Computed values

Formula & Space group & System & Functional & Remark & Result & experimental value \\
\hline
Sr3NiO5 & P4/mmm & - & r²SCAN & - & incompressibility 115 GPa & - \\
V8Rh & I4/mmm & - & r²SCAN & - & ΔE_f -0.19 eV atom⁻¹ & - \\
MnTe2O5 & #133 & - & r2SCAN+U & - & largest atomic magnetic moment 4.38 μ_B; saturation magnetic polarisation J_s 0.00 T; energy advantage of parallel spin alignment over the best alternative arrangement -4 meV per magnetic atom & - \\
ScSn & #63 & NSP calculation & r²SCAN & - & crystallographic density D_x 5.72 g/cm3; atomization energy per atom 4.30 eV atom⁻¹; DOS at the Fermi level 0.569 per eV per atom & - \\
Ta2V6Fe4Ru12ZnGe7 & #216 & - & r²SCAN & - & ΔE_f -0.33 eV atom⁻¹ & - \\
Sc2Mn3Ru & #194 & - & r²SCAN & the magnetic order is undecided & largest atomic magnetic moment 3.27 μ_B; saturation magnetic polarisation J_s 0.00 T; magnitude of the spin polarisation P at the Fermi energy 0.00 %; energy advantage of parallel spin alignment over the best alternative arrangement -226.4 meV per magnetic atom & - \\
lithium nickel oxide & #15 & - & r2SCAN+U & - & largest atomic magnetic moment 1.00 μ_B; saturation magnetic polarisation J_s 0.00 T; energy advantage of parallel spin alignment over the best alternative arrangement -5 meV per magnetic atom & - \\
SrNiN & #131 & - & r²SCAN & - & volume per atom 16.5 A^3/atom & - \\
Si3PCl & #31 & - & r2SCAN+rVV10 & - & magnetization M 0.00 Bohr magnetons per atom & - \\
yttrium oxycyanamide & #164 & - & HSE & - & calculated smallest direct gap 5.20 eV & - \\
Cu5InSe4 & #4 & - & r2SCAN+rVV10 & - & volume per atom 19.2 A^3/atom & - \\
Cd2AuGaS4 & I-42m & - & HSE & - & calculated band gap 1.43 eV & - \\
BaSrRuNbO6 & #194 & (11-20) face & r²SCAN & - & valence band maximum below the vacuum level 4.27 eV & - \\
Fe2Pt & #141 & - & r²SCAN & - & critical strain at the ideal tensile strength 20 %; c-axis ideal tensile strength σ_ideal 22.5 GPa & - \\
niobium dioxide & #141 & - & r2SCANh & - & volume per atom 11.7 A^3/atom & NbO2 (I41/a): volume 11.59 Å³/atom (diffraction) \\
platinum(III) oxide & #65 & - & r²SCAN & - & crystallographic density D_x 12.34 g/cm3; ΔE vs. competing phases 124 meV per atom; atomization energy per atom 4.44 eV atom⁻¹; DOS at the Fermi level 0.34 per eV per atom & - \\
BC6N & #9 & NSP calculation & r²SCAN & - & crystallographic density D_x 2.17 g/cm3; atomization energy per atom 7.38 eV atom⁻¹ & - \\
LaCoPt4 & P6/mmm & - & GGA-PBEsol & - & incompressibility 190 GPa & - \\
HfMoO5 & #57 & - & r2SCAN+rVV10 & - & volume per atom 12.5 A^3/atom & - \\
Ca2SmMgN3 & #123 & - & r²SCAN & 4f moments left out & magnetization M 0.00 Bohr magnetons per atom & - \\
Zr2Nb4Mn12Ga9C9 & C2/m & double counting: fixed, bands: r2scan, kelvin: 600 & r2SCAN+DMFT at 600 K with a fixed double counting, paramagnetic & - & gap in the paramagnetic DMFT spectral function 0.0 eV; largest persistent on-site moment along one axis in the paramagnetic DMFT solution 0.83 μ_B; max. local √⟨m_z²⟩ (DMFT) 2.13 μ_B & - \\
Ga3Ge2 & #65 & - & r²SCAN & - & magnetization M 0.00 Bohr magnetons per atom & - \\
Ca3LaGaSb4 & #29 & - & r²SCAN & - & magnetization M 0.00 Bohr magnetons per atom & - \\
Co3Rh5 & #38 & - & r²SCAN & - & incompressibility 245 GPa & - \\
MgAlH5 & P21/c & - & r2SCANh & - & ΔE_f -0.14 eV atom⁻¹ & - \\
cobalt(II) bromide & #33 & (121) face & r2SCAN+rVV10 & may be polar & E_surf 0.45 J/m^2 & - \\
Ag2CuPS4 & #82 & - & r²SCAN & - & rigidity modulus 14 GPa; Young's modulus 38 GPa & - \\
SrCoSc2S6 & Cm & - & r²SCAN & - & ΔE_f -1.68 eV atom⁻¹ & - \\
CuTiNbO5 & #4 & - & r²SCAN & - & calculated smallest direct gap 1.41 eV & - \\
AgCu2AsS4 & #82 & - & r2SCAN+rVV10 & - & volume per atom 19.3 A^3/atom & - \\
Co5Al & #65 & - & r²SCAN & - & volume per atom 11.3 A^3/atom & - \\
CoHf2O5 & Cc & - & r2SCAN+U & - & volume per atom 12.3 A^3/atom & - \\